We ran DFT-r2SCAN on orthorhombic Ba2MgBi2 (Cmc21) (-0.8% uniaxial deformation along [010]) and found that its volume is 40.4 Å³ per atom.
When tetragonal Mg4ZnSeTe4 (I-4m2) is calculated with PET-OMAD-S (machine-learned potential), the volume is 30.7 Å³ per atom.
We ran DFT-PBEsol on monoclinic Rh2CoSe6 (C2/m) and found that its volume is 18.0 Å³ per atom.
We ran WC on hexagonal Ta4Co3 (P6/mmm) and found that its volume is 14.2 Å³ per atom.
We ran PET-OMAD-S (machine-learned potential) on spinel MgTi2O4 and found that its volume is 10.7 Å³ per atom.
We ran PET-MAD-S 1.6 (machine-learned potential) on fcc Pd ((111) in-plane biaxial strain of -1.5%) and found that its volume is 14.7 Å³ per atom. In the lab, unstrained Pd (Fm-3m) shows a volume of 14.71 Å³/atom (diffraction).
We ran DFT-PBEsol on monoclinic TiZrN2 (C2/m) (+1.6% uniaxial deformation along [010]) and found that its volume is 10.7 Å³ per atom.
When monoclinic HfVSi4C6 (Cm) is calculated with MACE-MPA-0 (machine-learned potential), the volume is 11.6 Å³ per atom.